Computed values

According to DFT (PBEsol), β-SnTe has an atomic volume of 31.1 Å^3/atom. Measurements on it find a volume of 31.55 Å³/atom (diffraction).